Computed values

- Rb3YCl6 in R-3, rhombohedral, keeping the Rb3LaCl6 lattice: HSE06 theoretical direct band gap 6.404 eV
- YZnAsO in R-3m, rhombohedral, keeping the YZnPO lattice: HSE06 theoretical direct band gap 1.640 eV; vs experiment: unstrained YZnAsO (P4/nmm): band gap = 1.9 eV (optical)
- Bi2O3 in R-3c, rhombohedral: DD-RSH-CAM theoretical direct band gap 4.216 eV; vs experiment: Bi2O3 (β, tetragonal, P-421c): band gap = 2.58 eV
- MgSc2O4 in Cmcm, orthorhombic: AM05 theoretical direct band gap 3.122 eV